| formula | symmetry | system | method | remark | result | observed |
|---|---|---|---|---|---|---|
| Zn2Si2AsP3 | C2 | - | r2SCAN | - | computed band gap 1.5 eV | - |
| CaPd3B | P4mm | - | PBEsol | - | lowest optical phonon at the zone centre (negative if imaginary) 114.4 cm⁻¹ | - |
| Ca2LiPSe | P4/mmm | biaxial ε_∥ = -4.5%, (001) plane | PET-OMat-S (machine-learned potential) | - | volume 24 Å³/atom | - |
| GaKSiSeS3 | P1 | - | SevenNet-l3i5 (machine-learned potential) | - | shear modulus (Hill average) 7.70 GPa; Young's modulus (Hill average) 20.77 GPa; Poisson's ratio (Hill average) 0.349; longitudinal speed of sound in a polycrystal 3.556 km/s; transverse speed of sound in a polycrystal 1.713 km/s; elastic Debye temperature 188.3 K | - |
| palladium lead fluoride (PdPbF6) | R-3 | - | r2SCAN | - | lowest optical phonon at the zone centre (negative if imaginary) 86.95 cm⁻¹; mean electronic relative permittivity 3.507; long-wavelength refractive index (mean over directions) 1.873 | - |
| Hf-Zn-In compound HfZnIn | P6_3/mmc | - | MACE-MPA-0 (machine-learned potential) | - | shear modulus (Hill average) 53.58 GPa; Young's modulus (Hill average) 135.3 GPa; elastic constant C11 152.7 GPa; elastic constant C12 57.22 GPa; elastic constant C13 73.61 GPa; elastic constant C33 140.0 GPa | - |
| Pb3CdSe2Te2 | R3m | - | WC | - | computed smallest direct gap 0.598 eV | - |
| Ga5InP3Sb3 | P3m1 | biaxial ε_∥ = -2%, (11-20) plane | PET-MAD-S 1.6 (machine-learned potential) | without LO-TO splitting | highest zone-center phonon 377 cm-1 | - |
| wurtzite BP | P63mc | -2% biaxial strain in the (0001) plane | M06-HF | - | computed smallest direct gap 7.747 eV | BP (F-43m): smallest direct gap 4.25 eV (film, photo- and electroreflectance) |
| PbHf2C MAX phase | - | - | SevenNet-0 (machine-learned potential) | - | formation energy -0.7 eV/atom | - |
| K2Sb2SSe3 | P1 | - | GAM | - | elastic Debye temperature 144.5 K | - |
| Ca3SbIBr2 | P4/mmm | - | r2SCAN | - | density 3.689 g/cm³; mean distance to the nearest neighbour 3.049 Å; lattice constant a 6.261 Å; lattice constant c 6.072 Å; mean distance from the Sb site to its 6 nearest neighbours 3.099 Å | - |
| ScTlCl2F4 | C2/m | - | PBEsol | - | lowest optical phonon at the zone centre (negative if imaginary) 59.03 cm⁻¹; mean electronic relative permittivity 3.219; long-wavelength refractive index (mean over directions) 1.794 | - |
| strontium calcium chloride (SrCaCl4) | Cmmm | - | GW (G0W0@r2SCAN) | - | computed smallest direct gap 8.675 eV | - |
| tungsten molybdenum carbide (WMoC2) | Pmm2 | - | HSE06 | without LO-TO splitting | highest zone-center phonon 705 cm-1 | - |
| potassium lithium platinum oxide (K2Li2PtO4) | C2/m | - | LDA | doubtful: it includes the strain energy of another functional's geometry | formation energy -1.6 eV/atom | - |
| K2MnCl4Br2 | I4/mmm | +2.4% biaxial strain in the (001) plane | LDA | without LO-TO splitting | highest zone-center phonon 364 cm-1 | - |
| magnesium manganese oxide (MgMn2O3) | Immm | - | vdW-DF-cx | not the ground state; doubtful: it includes the strain energy of another functional's geometry | formation energy -1.8 eV/atom | - |
| vanadium gallium germanide (V4GaGe) | P4/mmm | biaxial ε_∥ = -2%, (001) plane | SevenNet-l3i5 (machine-learned potential) | - | volume 14 Å³/atom | - |
| Nb-Mo compound Nb2Mo3 | R-3m | - | PBEsol | - | density of states within about 0.2 eV of the Fermi level 0.564 states/eV per atom; shear modulus (Hill average) 94.03 GPa; Young's modulus (Hill average) 249.5 GPa; elastic constant C11 362.5 GPa; elastic constant C12 170.5 GPa; elastic constant C13 192.2 GPa | - |
| SnCs2Br3ClI2 | Fmm2 | - | LDA | - | volume 35 Å³/atom | - |
| cesium strontium antimonide (CsSrSb) | P4/nmm | - | PBEsol | - | long-wavelength refractive index (mean over directions) 2.525 | - |
| AlGaB2N4 | R3m | biaxial ε_∥ = +1%, (0001) plane | HSE06 | - | computed smallest direct gap 5.048 eV | - |
| lithium bismuth fluoride (LiBiF6) | P312 | - | HSE06 | - | lowest optical phonon at the zone centre (negative if imaginary) 109.7 cm⁻¹ | - |
| lithium ruthenium arsenide (LiRuAs) | P-62m | - | optB88-vdW | - | density of states within about 0.2 eV of the Fermi level 0.339 states/eV per atom | - |
| AsTeS2 | P1 | - | LDA | doubtful | hole mass (harmonic mean over directions) 0.425 m_e | - |
| AgTlTe | Pnma | - | HSE06 | - | computed smallest direct gap 1.251 eV | - |
| SnPb5SiC | I-4 | - | AM05 | - | computed band gap 0.0 eV | - |
| zirconium molybdenum sulfide (ZrMoS4) | R3m | - | GFN1-xTB (tight binding) | doubtful: it relaxed to a cell whose proportions differ from the given one's by over 8%; without LO-TO splitting | highest zone-center phonon 366 cm-1 | - |
| Ti-Ni-Ag compound TiNiAg | I4mm | - | PET-OMat-S (machine-learned potential) | - | lowest optical phonon at the zone centre (negative if imaginary) 153.1 cm⁻¹ | - |
| RhSrO6I | P312 | - | r2SCAN+rVV10 | - | computed band gap 2.1 eV | - |
| Sc-Hf-Ir compound ScHfIr2 | C2/m | - | HISS | - | computed band gap 0.0 eV | - |